First-principles data

Crystal & Symmetry & System & Functional & Remark & Calculated direct gap E$_{g}$,dir [eV] & lab value \\
\hline
HfSi3O8 & R3m & - & HSE06@PBE & - & 6.107 & - \\
zincblende AlP & F$\bar{4}$3m, No. 216 & - & HSE06@PBE & - & 4.165 & smallest direct gap 3.6 eV (298 K, at zone centre) \\
defect chalcopyrite HgGa$_{2}$Se$_{4}$ & - & -3% isotropic strain within the (110) plane & PBEsol & - & 0.795 & unstrained HgGa2Se4 (thiogallate, I-4): smallest direct gap 1.95 eV (300 K, optical) \\
SnGe$_{3}$Si$_{2}$N$_{8}$ & Pm, No. 6 & +1% isotropic strain within the (001) plane & HSE06 & - & 3.438 & - \\
CdHgIn$_{2}$Al$_{2}$O$_{8}$ & Pm, No. 6 & - & HSE06@PBE & - & 1.877 & - \\
lead-tin yellow type I (Pb$_{2}$SnO$_{4}$) & P4$_{2}$/mbc, No. 135 & pressure: 4 GPa & HSE06@PBE & - & 3.175 & - \\
elpasolite Cs$_{2}$KBiCl$_{6}$ & - & - & PBEsol & - & 3.955 & optical gap 3.35 eV (powder, diffuse reflectance) \\
beta-InSe & P63/mmc & -4.5% biaxial strain in the (0001) plane & r2SCAN+D3(BJ)-ATM & - & 1.727 & unstrained InSe (P63/mmc): band gap 1.28 eV \\
rock-salt CsCl & Fm-3m & at 4 GPa & GW (G₀W₀@PBE) & - & 7.646 & CsCl (Pm-3m) at ambient pressure: band gap 8.2 eV \\
Zr3Si3N8 & R3 & - & HSE06@PBE & - & 3.868 & - \\
GeSi$_{5}$ & P3m1, No. 156 & pressure: 1 GPa & GW (G₀W₀@PBE) & - & 1.928 & - \\
GeSi3 & P-4m2 & +3.6% biaxial strain in the (100) plane, other dimensions held & HSE06 & - & 1.081 & - \\
PbHgS$_{2}$ & P3m1, No. 156 & - & GLLB-SC & - & 1.604 & - \\
Hf3Zr3N4O6 & Cm & +2% uniaxial strain along [010] & HSE06@PBE & - & 4.406 & - \\
Pb$_{2}$HfTiO$_{6}$ & P4mm, No. 99 & - & PBEsol & - & 2.760 & - \\
Cs2AgInCl6 double perovskite & Fm-3m & - & WC & - & 0.877 & - \\
InTe & R3m, No. 160 & - & r2SCAN+D3(BJ) & - & 0.739 & InTe (tetragonal TlSe-type, I4/mcm): band gap 0.4 eV (77 K, scanning tunnelling spectroscopy) \\
B1 LiF & - & pressure: 10 GPa & GW (G₀W₀@PBE) & - & 14.99 & LiF (rock salt, Fm-3m) at ambient pressure: band gap 13.7 eV (mostly low-temperature values) \\
cubic GeTe & Fm-3m & - & PBEsol & - & 0.192 & - \\
BN & P$\bar{6}$m2, No. 187 & uniaxial strain ε = +1.5% along [11$\bar{2}$0] & rev-vdW-DF2 & - & 4.360 & BN (hexagonal layered, P63/mmc): smallest direct gap 6.36 eV (film, 300 K, photocurrent excitation spectroscopy) \\
Cs$_{2}$Pb$_{2}$Br$_{5}$I & Cmmm, No. 65 & - & PBE & - & 1.502 & - \\
MoSSe & P$\bar{6}$m2, No. 187 & - & HSE03 & - & 1.137 & - \\
Cd$_{3}$Se$_{2}$Te & P3m1, No. 156 & - & PBEsol & doubtful: the gap is so narrow that the bands may be crossed or inverted & 0.062 & - \\
wurtzite AlSb & P63mc & -2.25% uniaxial strain along [0001] & HSE06@PBE & - & 1.361 & unstrained AlSb (F-43m): smallest direct gap 2.22 eV \\